DFT results

SrZn2 in Imma by r2SCAN → bulk modulus B 40 GPa
Co2Pt9Zn in P4/mmm, No. 123 by r2SCAN → bulk modulus B 241 GPa
YBiTeO6 in P-31c, No. 163 by r2SCAN → bulk modulus B 129 GPa
LaAu2Sn in P63/mmc, No. 194 by r2SCAN → bulk modulus B 85 GPa
SrCaCu2O4 in I4/mmm, No. 139 by r2SCAN → bulk modulus B 130 GPa
VRhIr4 in Cmmm, No. 65 by r2SCAN → bulk modulus B 340 GPa
NbMoAs4 in Cm, No. 8 by r2SCAN → bulk modulus B 140 GPa
La2Cu2Al in Immm, No. 71 by r2SCAN → bulk modulus B 56 GPa
dysprosium oxytelluride (Dy2O2Te) in I4/mmm, No. 139 by r2SCAN → bulk modulus B 89 GPa
Cu2FeAsO6 in P1 by r²SCAN+U → bulk modulus B 181 GPa
NbFe2B in Cmcm, No. 63 by r2SCAN → bulk modulus B 213 GPa
NdPt4In in F-43m, No. 216 by r2SCAN → bulk modulus B 170 GPa
ThGa in Pnma by r2SCAN → bulk modulus B 80 GPa
Ti5C4N in Immm, No. 71 by r2SCAN → bulk modulus B 271 GPa
YPd8Au2 in C2/m, No. 12 by r2SCAN → bulk modulus B 158 GPa
sodium tetrasulfide (NaS2) in I-42d, No. 122 by r2SCAN → bulk modulus B 23 GPa
HgPt2Se3 in P-3m1, No. 164 by r2SCAN → bulk modulus B 62 GPa
thorium disilicide (ThSi2) in P6/mmm, No. 191 by r2SCAN → bulk modulus B 114 GPa
Rb3Cu8S6 in C2/m, No. 12 by r2SCAN → bulk modulus B 44 GPa
CaZnSi2O6 in C2/c, No. 15 by r2SCAN → bulk modulus B 91 GPa; vs experiment: bulk modulus 109.6 GPa (single crystal, high-pressure single-crystal X-ray diffraction)
Cu3Ag in P4/nmm, No. 129 by r2SCAN → bulk modulus B 140 GPa
RbErS2 in R-3m, No. 166 by r²SCAN+rVV10 → bulk modulus B 51 GPa
TiTeSe4 in C2/m, No. 12 by r²SCAN+rVV10 → bulk modulus B 32 GPa
Y5RhAg4 in P4/mmm by r2SCAN → bulk modulus B 79 GPa
La4MgAg in P4/mmm by r2SCAN → bulk modulus B 32 GPa
Ca2NiAl3 in P63/mmc by r2SCAN → bulk modulus B 69 GPa
V3NiAl2C in Fd-3m, No. 227 by r2SCAN → bulk modulus B 201 GPa
Sc2TiIn3 in Cmmm, No. 65 by r2SCAN → bulk modulus B 78 GPa
CrNiPdPt in I-4m2, No. 119 by r2SCAN → bulk modulus B 188 GPa
WNi5Cu2 in I4/mmm by r2SCAN → bulk modulus B 221 GPa
CaInN in P4/nmm, No. 129 by r2SCAN → bulk modulus B 77 GPa
Zn4CoO5 in P3m1, No. 156 by r²SCAN+U → bulk modulus B 149 GPa